First-principles data

Task: estimate the DFT-PBE result for the (11-20) surface plane of rhombohedral PtAgCu3 (R3m, rhombohedral) (film thickness 6.8 Å).
Answer: work function φ 4.48 eV

Q: What does HSE06@PBE give for monoclinic GeSiN2O (P21, monoclinic)?
A: The computed max. energy gap near EF is 5.355 eV and the computed electronic gap between occupied and empty levels is 5.355 eV.

Task: estimate the rev-vdW-DF2 result for the point defect Li_i^{×} in rhombohedral graphite (carbon) (R-3m, rhombohedral) (biaxially strained by -0.75% in the (0001) plane, cell of 32 atoms).
Answer: max. displacement of host atoms 0.236 Å

Q: What does DFT-PBEsol give for the (11-20) surface of InAlP2 (P3m1) (10.0 Å film)?
A: The VBM depth below vacuum is 5.47 eV.

Q: What does DFT-PBE give for monoclinic Y2GaAlN4 (Cm, monoclinic)?
A: The me* is 0.20 m₀.

Q: What does DFT-r2SCAN give for the (11-20) surface of CoNi (P-6m2) (6.1 Å film) (remark: doubtful: it includes the strain energy of another functional's geometry)?
A: The γ_surf is 2.56 J m-2.

Task: estimate the DFT-PBEsol result for the (100) surface plane of orthorhombic Ga2AlSbAs2 (Imm2, orthorhombic) (film thickness 4.1 Å).
Answer: VBM depth below vacuum 5.00 eV

Task: estimate the DFT-r2SCAN result for the (110) surface plane of tetragonal RuIrSi2 (P4/mmm, tetragonal) (film thickness 6.3 Å).
Answer: γ_surf 0.84 J m-2

Task: estimate the DFT-PBE result for the (010) surface plane of güggenite (MgCu2O3) (film thickness 14.3 Å).
Answer: electronic density of states near the Fermi level (within about 0.2 eV) 0.388 states/eV per atom and largest local magnetic moment (spin contribution) 0.343 μB

Task: estimate the PBE+D3(BJ) result for the (010) surface plane of monoclinic InGa3P4 (Cm, monoclinic) (film thickness 3.9 Å).
Answer: VBM depth below vacuum 5.50 eV

Task: estimate the DFT-r2SCAN result for the (100) surface plane of o-hafnium oxide (Pca21, orthorhombic) (film thickness 10.4 Å).
Answer: CBM depth below vacuum 2.85 eV
When HfO2 (phase not stated) is measured, the electron affinity is 2.5 eV.

Task: estimate the DFT (LDA) result for trigonal In2AlP2As (P3m1, trigonal) (remark: doubtful: it includes the strain energy of another functional's geometry).
Answer: formation energy per atom -0.29 eV atom⁻¹

Task: estimate the DFT-PBE result for the (010) surface plane of orthorhombic W2MoSi6 (Fmmm, orthorhombic) (film thickness 7.9 Å).
Answer: electronic density of states near the Fermi level (within about 0.2 eV) 0.590 states/eV per atom

Q: What does PET-OMat-S (machine-learned potential) give for the (010) surface plane of orthorhombic NbWMo (Fmm2, orthorhombic) (film thickness 6.8 Å)?
A: The γ_surf is 2.77 J m-2.

Task: estimate the DFT (LDA) result for the (001) surface plane of orthorhombic Co2NiSi6 (Immm, orthorhombic) (film thickness 11.2 Å).
Answer: electronic density of states near the Fermi level (within about 0.2 eV) 0.444 states/eV per atom

Task: estimate the rVV10 result for BP (P63/mmc).
Answer: average volume per atom 16.6 A^3/atom
Experiment gives BP (F-43m) a volume of 11.68 Å³/atom (diffraction).

Task: estimate the SevenNet-0 (machine-learned potential) result for monoclinic Ba2LaTaO6 (C2/m, monoclinic).
Answer: average volume per atom 16.6 A^3/atom

Task: estimate the HSE06@PBE result for a (010) slab of lead carbonate (PbCO3) (around 8 Å in thickness).
Answer: CBM depth below vacuum 2.84 eV

Task: estimate the HSE06@PBE result for Zn3SSe2 (P3m1).
Answer: computed Eg 2.27 eV

Q: What does MEAM (force field) give for the (001) surface plane of orthorhombic CoCu3 (Cmcm, orthorhombic) (film thickness 5.3 Å)?
A: The γ_surf is 1.50 J m-2.

Q: What does DFT-PBE give for Fe2Co (Fmmm)?
A: The Fermi-surface average of vF is 3.895 10⁵ m/s, the spin polarization ratio near the Fermi energy is -40.78 % and the largest local magnetic moment (spin contribution) is 2.522 μB.

Q: What does DFT-PBEsol give for the (010) surface plane of orthorhombic Pd4Co2Si3 (Amm2, orthorhombic) (film thickness 10.3 Å)?
A: The net spin moment is 0.14 μB per atom.

Task: estimate the rev-vdW-DF2 result for a 2D slab of tetragonal Cr2SeTe (P4mm, tetragonal) (2L) (remark: doubtful).
Answer: work function φ 4.03 eV

Task: estimate the DFT-PBEsol result for Cs2ZrI6 (Fm-3m).
Answer: a-axis length 11.54 Å, density 4.835 g cm⁻³, average distance from each atom to its closest neighbor 3.121 Å and minimum atomic pair distance r_min 2.847 Å
Measurements on Cs2ZrI6 (Fm-3m) find a = 11.613 Å (K2PtCl6 type).